Computed values

formula  symmetry  case  experimental value  functional  remark  result
AlInPAs  R3m  +1.6% biaxial strain parallel to (11-20)  -  PET-OMat-S (machine-learned potential)  -  E_strained − E_unstrained 5.214 meV atom⁻¹; average in-plane stress (σxx + σyy)/2 (tensile > 0) 2.040 GPa
21R-SiC  R3m  +1.5% uniaxial strain along [0001]  -  Tersoff (force field)  -  E_strained − E_unstrained 3.855 meV atom⁻¹; σ (uniaxial, tension positive) 8.104 GPa
Cd2SeTe  Cm  -2% biaxial strain in the (001) plane  -  HSE06@PBE  -  calculated bandgap 1.1 eV
CoMo  Pm-3m  -  -  PBEsol  not the ground state  magnetic moment per atom 0.9 Bohr magnetons per atom
ZrClF  P63/mmc  -  -  PBEsol  -  calculated bandgap 0.0 eV
ScLuO3  P-3m1  -  -  PBEsol  -  Debye temperature ΘD from the average sound velocity 353.1 K
Mg3ZnO4  R-3m  +0.5% uniaxial strain along [0001]  -  rigid-ion Morse (force field)  -  E_strained − E_unstrained 0.217 meV atom⁻¹; σ (uniaxial, tension positive) 1.418 GPa
CuCoS2  R-3m  -  -  PET-OMat-S (machine-learned potential)  -  elastic modulus C11 161.6 GPa; elastic modulus C12 101.5 GPa; elastic modulus C13 91.45 GPa; elastic modulus C33 163.2 GPa; elastic modulus C44 -4.95 GPa
Nb2TiRe  P2/m  -2.4% biaxial strain parallel to (001)  -  PBEsol  -  largest Ti–ligand distance in the first coordination shell 3.227 Å; relative change in the (001) interplanar spacing 3.019 %
GeSb2Se2Te2  -  sheet, +3.6% in-plane biaxial strain  -  rev-vdW-DF2  doubtful  electron affinity (EA) 6.0 eV
La4HfTi3O14  R-3m  -1.2% biaxial strain parallel to (0001)  -  PET-MAD-S 1.6+D3(BJ) (machine-learned potential)  -  mean atomic volume 13 Å3/atom
CrWN2  Pmm2  +1.5% shear, axes [010] and [001]  -  PET-OMAD-S (machine-learned potential)  -  E_strained − E_unstrained 1.027 meV atom⁻¹; shear stress σs 2.224 GPa
rutile-type SiO2  -  -  volume 7.77 Å³/atom (diffraction)  PBEsol  -  mean atomic volume 8 Å3/atom
WAg  Cmme  -  -  EAM (force field)  -  mean atomic volume 17 Å3/atom
Ag3Cu2NiSn2  Amm2  -  -  PET-OMat-S (machine-learned potential)  without LO-TO splitting  top zone-centre optical mode 182 cm⁻¹
PbO  -  sheet, fixed SnO cell  -  LDA  doubtful: it relaxed to a cell whose proportions differ from the given one's by over 8%  electron affinity (EA) 2.9 eV